Computed values

| Compound | Space group | Case | Method | Remark | Theoretical band gap [eV] | measured |
|---|---|---|---|---|---|---|
| BS | Fmm2 | on the lattice of BSe | DD-RSH-CAM | - | 3.1 | unstrained BS (rhombohedral layered r-BS, R-3m): band gap 3.1 eV (powder, 300 K, UV-visible absorption spectroscopy) |
| BaSrAg2Sb2 | P-3m1 | - | LDA (VWN) | - | 0.0 | - |
| Li2TlSbO4 | I-42m | same cell size and shape as Li2TlAsO4 | HISS+SOC | - | 2.9 | - |
| InAlBi2 | Pmmn | - | DFT-PBEsol | - | 0.0 | - |
| YTaN2O | Ima2 | - | DFT-HSE06 | - | 1.9 | YTaN2O (alloy, Pnma): band gap 2.1 eV (diffuse reflectance) |
| CaPb2F6 | Immm | same cell size and shape as SrPb2F6 | DFT-HSE06 | - | 5.8 | - |
| La2CdSi | Pmmm | - | WC | - | 0.0 | - |
| ScInO3 | Pmn21 | - | evGW0@r2SCAN | - | 3.8 | - |
| YRhNiIn | Imm2 | - | DFT-HSE06 | doubtful: it relaxed to a cell whose proportions differ from the given one's by over 8% | 0.0 | - |
| Sr3BaO4 | Pm-3m | - | sX-LDA | - | 3.7 | - |
| VNi | Pm-3m | - | BLYP | - | 0.0 | - |
| α-quartz SiO2 | P3221 | shear strain of +2.25% between the [1-100] and [0001] directions | RS-DDH | - | 10.1 | unstrained SiO2 (quartz, P3121): band gap 9.0 eV (approximate) |
| MgCdHgS3 | P-4m2 | - | DFT-HSE06 | - | 2.0 | - |
| HfMoS3Te | P3m1 | external pressure of 0.5 GPa | HSE06+D3(BJ) | - | 0.0 | - |
| Au3In | P63/mmc | - | DFT-PBEsol | - | 0.0 | - |
| In5GaP6 | P31m | - | DFT-r2SCAN | - | 1.2 | - |
| KRbLaYTe4 | P2/m | (001) biaxial strain, ε∥ = +1.6%, ε⊥ = 0 | DD-RSH-CAM | - | 2.6 | - |
| wolframite InTaO4 | P2/c | under biaxial strain of -0.5% in the (001) plane | HSE12s | - | 5.8 | - |
| MnFe2ZnN | P4/mmm | (110) biaxial strain, ε∥ = +2%, ε⊥ = 0 | PBEsol+SOC | - | 0.0 | - |
| YCuSnSe2S | Cc | under biaxial strain of +2.4% in the (100) plane | DFT-r2SCAN | - | 1.4 | - |
| MgSc3Mn2 | P4/mmm | same cell size and shape as MgSc3Ru2 | DFT-PBEsol | - | 0.0 | - |
| Ga3AlAs3Sb | Amm2 | - | r2SCAN0 | doubtful: differences from other cells or methods may come from unequal k-meshes, smearings or other settings | 1.9 | - |
| Cd3Hg2Se5 | R3m | same cell size and shape as Cd3Hg2S5 | DFT-HSE06 | - | 0.8 | - |
| NiCu2Al3 | P-3m1 | - | DFT-HSE06 | - | 0.0 | - |
| PbCdSe2 | R-3m | - | DFT-HSE06 | - | 1.0 | - |
| PtB | C2/m | - | HISS | - | 0.0 | - |
| Ba3Mg4O7 | Immm | - | r2SCAN+D4 | - | 0.0 | - |
| NbIrSi | F-43m | on the lattice of NbIrGe | evGW0@PBEsol | - | 0.9 | - |
| VO | P4/nmm | - | HSEsol | - | 0.0 | - |
| Cu2ZnGeSe3Te | Cm | same cell size and shape as Cu2CdGeSe3Te | DFT-HSE06 | doubtful | 0.6 | - |
| Rh2In2Sn | P-3m1 | under biaxial strain of -1.5% in the (0001) plane | DFT (LDA) | - | 0.0 | - |
| Ga5N3Sb2 | R3m | - | HISS | - | 0.0 | - |